Calculated properties

crystal; space group; system; method; volume [Å³/atom]; measured
intermetallic TiNb5In2; I4/mmm; -; mBEEF; 18.3; -
lithium metavanadate; Cm; -; r2SCAN meta-GGA; 15.2; -
Föppl-structure lithium peroxide; -; +2% biaxial strain in the (11-20) plane; DFT (PBEsol); 8.2; unstrained LiO (P63/mmc): volume = 8.37 Å³/atom (diffraction)
Cu4Ge2S3Se5Zn2; P1; -; HSE06 hybrid DFT; 20.9; -
Mg3Cd3Se5Te; P3m1; -0.8% uniaxial strain along [0001]; vdW-DF2; 31.0; -
magnesium cyanamide; R-3m; -; DFT (PBEsol); 10.9; -
1T-PtS2; P-3m1; +1.5% biaxial strain in the (10-10) plane; GFN1-xTB (tight binding); 17.6; unstrained PtS2 (P-3m1): volume = 18.26 Å³/atom (diffraction)
Cd2S2Te3Zn3; R3m; -; PET-MAD-S 1.6 (machine-learned potential); 27.2; -